DFT results

Formula & Space group & Case & Functional & Result & measured \\
\hline
AlCu & R-3m & - & PBEsol & V/N 13 A^3/atom & AlCu (C2/m): volume 14.03 Å³/atom (diffraction) \\
In3GaP4 & Cm & +0.5% uniaxial strain along [001] & LDA & theoretical direct gap E_g,dir 0.409 eV & In0.75Ga0.25P (P63mc): band gap 1.6 eV (nanostructure, 10 K, photoluminescence assigned to band-to-band emission) \\
InGa3AlP5 & R3m & - & GFN1-xTB (tight binding) & stiffness matrix element C44 31.96 GPa; polycrystalline Poisson's ratio ν (Hill average) 0.281; Vickers hardness (empirical model) 5.475 GPa; longitudinal wave velocity of the polycrystalline aggregate 5.685 km s⁻¹; polycrystalline transverse sound velocity 3.137 km s⁻¹; elastic Debye temperature θ_D 367.0 K & - \\
Gd2AuSn4 & P-4m2 & on the lattice of Gd2AuBi4 & PBEsol & average nearest-neighbor distance ⟨d_NN⟩ 3.018 Å; mean distance between the Sn site and its first-shell neighbors 3.408 Å & - \\
ThSb2 & P4/nmm & - & LDA & theoretical energy gap 0.0 eV & - \\
hexagonal diamond Si & - & - & PBE & theoretical direct gap E_g,dir 0.995 eV & Si (diamond, Fd-3m): smallest direct gap 3.4 eV (approximate) \\
AlHg & P-6m2 & - & PBEsol & lowest q = 0 optical phonon frequency ν_opt (minus sign if imaginary) 72.02 cm⁻¹ & - \\
V3Al & Pm-3n & spins ferromagnetic & PBE & magnetic moment per atom 0.2 μ_B/atom & - \\
Al2AsP & P-4m2 & - & r²SCAN & V/N 22 A^3/atom & - \\
S6Sn2V & P-3m1 & uniaxial strain ε = -1% along [11-20] & PBE+D3(BJ) & V/N 20 A^3/atom & - \\
FeGeSc & P-62m & magnetic moments reversed on every other (0001) plane & LDA & magnetic moment per atom 0.0 μ_B/atom & - \\
CoFe2Pd & P4/mmm & - & PBEsol & lowest q = 0 optical phonon frequency ν_opt (minus sign if imaginary) 121.8 cm⁻¹ & - \\